hcp elemental tin (P63/mmc, No. 194) by BEEF-vdW -> average volume per atom 28.6 A^3/atom [measured: Sn (I41/amd): volume 27.06 Å³/atom (298 K, diffraction)]
K2MoOF5 (I4mm, No. 107) by DFT-PBEsol -> lowest zone-centre optic mode frequency (negative when imaginary) -61.22 cm-1
CuRh3Al4 (Pmmm, No. 47) by TM -> ΔH_f -0.84 eV/atom
Cs4Br2IClF4 (Amm2, No. 38) by DFT-PBEsol -> G_VRH 6.59 GPa, aggregate Young's modulus Y (VRH) 17.57 GPa, highest Γ-point phonon frequency of the simulation cell 332.8 cm-1, energy of mixing ΔE_mix (reference states: Cs2BrClF2 and Cs2BrIF2, both in space group I4mm) 6.397 meV per atom, VRH Poisson's ratio 0.333, v_L (polycrystal) 2.496 km/s
Ca2IrH5 (I4mm, No. 107) by DFT (r2SCAN) -> harmonic average of the effective mass of holes over crystal directions 1.021 mₑ
ZrPd3 (Pm-3m, No. 221), in the TiPd3 lattice by SCAN -> electronic DOS in a window of about ±0.2 eV centered on the Fermi energy 0.274 states/eV per atom, avg. Fermi velocity v_F 3.250 10⁵ m/s
ZrRuNiMg (F-43m, No. 216), in the ZrRuNiIn lattice by optB88-vdW -> electronic DOS in a window of about ±0.2 eV centered on the Fermi energy 0.392 states/eV per atom, avg. Fermi velocity v_F 3.222 10⁵ m/s
zinc-blende ZnSe (F-43m, No. 216), under uniaxial strain of +1.5% in the [110] direction by PET-OMat-S+D3(BJ) (machine-learned potential) -> average volume per atom 22.8 A^3/atom [measured: unstrained ZnSe (F-43m): volume 22.76 Å³/atom (diffraction)]
ordered Sn0.25Ge0.75O2 (Cmmm, No. 65) by r2SCAN+rVV10 -> theoretical band gap 1.96 eV
BiInS3 (P21/m, No. 11), +1.6% (010) biaxial strain, out-of-plane dimension fixed by DFT-PBEsol (remark: without LO-TO splitting) -> highest phonon wavenumber at q = 0 (without LO–TO splitting) 282 cm-1
gallium monotelluride (R-3m, No. 166) by rVV10 -> average volume per atom 31.7 A^3/atom [measured: GaTe (C2/m): volume 29.94 Å³/atom (diffraction)]
Al6Ge5 (R-3c, No. 167) by r2SCANh -> theoretical band gap 1.05 eV
MgSnO3 (Cmcm) by DD-r2SCANH+SOC -> theoretical minimum direct energy gap 5.156 eV
Au2NiIn (I4/mmm, No. 139) by DFT (r2SCAN) -> electronic DOS in a window of about ±0.2 eV centered on the Fermi energy 0.461 states/eV per atom, avg. Fermi velocity v_F 8.222 10⁵ m/s
K2AuBr2Cl2 (Cmmm, No. 65) by MACE-MPA-0 (machine-learned potential) -> G_VRH 5.84 GPa, aggregate Young's modulus Y (VRH) 15.12 GPa, highest Γ-point phonon frequency of the simulation cell 228.6 cm-1, energy of mixing ΔE_mix (reference states: K2AuBr4 and K2AuCl4, both in space group P4/mmm) 2.288 meV per atom, VRH Poisson's ratio 0.295, v_L (polycrystal) 2.382 km/s
K2ThCl4IBr (Cm) by hybrid DFT (HSE06) -> ΔH_f -2.11 eV/atom
In2S2Se (Imm2, No. 44) by DFT (r2SCAN) -> ΔH_f -0.70 eV/atom
ScMgAl (Imma, No. 74) by OFR2 -> ΔH_f -0.23 eV/atom
CuHg2InTe4 (I-42m, No. 121) by PET-OMAD-S (machine-learned potential) -> ΔH_f -0.17 eV/atom
KNa2POS3 (Cm, No. 8) by DFT (LDA) -> average volume per atom 20.2 A^3/atom
Ag4SiGeSe5S (Cm, No. 8) by DFT-PBEsol -> ΔH_f -0.18 eV/atom
NbMoPt4 (Pmmm, No. 47) by r2SCAN+SOC -> electronic DOS in a window of about ±0.2 eV centered on the Fermi energy 0.564 states/eV per atom
TaTiHf3NbSi4 (Pm) by DFT-PBEsol -> electronic DOS in a window of about ±0.4 eV centered on the Fermi energy 0.520 states/eV per atom, G_VRH 115.7 GPa, aggregate Young's modulus Y (VRH) 283.9 GPa, highest Γ-point phonon frequency of the simulation cell 458.9 cm-1, energy of mixing ΔE_mix (reference states: TaTiNb4Si4 and TaTiHf4Si4, both in space group P4/m) -4.037 meV per atom, VRH Poisson's ratio 0.226
GaTeS (Cmcm), at 4.5 GPa by hybrid DFT (HSE06) -> electronic DOS in a window of about ±0.2 eV centered on the Fermi energy 0.144 states/eV per atom
Al3AsSb2 (I-4m2) by PET-OMat-S+D3(BJ) (machine-learned potential) -> G_VRH 31.94 GPa, aggregate Young's modulus Y (VRH) 81.41 GPa, c11 109.8 GPa, c12 25.78 GPa, c13 45.47 GPa, c33 88.32 GPa
CdB2PbO6 (R-3), +2.4% biaxial strain in the (10-10) plane by DFT-PBEsol (remark: without LO-TO splitting) -> highest phonon wavenumber at q = 0 (without LO–TO splitting) 1201 cm-1
Hf2GaN (P63/mmc, No. 194), under uniaxial strain of +1% in the [1-100] direction by DFT (r2SCAN) -> average volume per atom 15.5 A^3/atom
KCuH2 (C2/m, No. 12) by DFT (r2SCAN) -> average volume per atom 15.7 A^3/atom
GaAl2N3 (P63mc, No. 186), -0.5% (0001) biaxial strain by HSE03 -> theoretical minimum direct energy gap 4.360 eV [measured: GaAl2N3 (alloy, P63mc): band gap 4.87 eV (film, optical transmittance and reflectance)]
YAuTe2 (R-3m) by DFT (r2SCAN) -> effective mass of electrons 0.28 mₑ
Rb2Na2Mg3ZnAs4 (Fmm2, No. 42) by mBJ -> theoretical band gap 1.93 eV
MgZrIrNi (F-43m) by DFT-PBEsol (remark: without LO-TO splitting) -> highest phonon wavenumber at q = 0 (without LO–TO splitting) 304 cm-1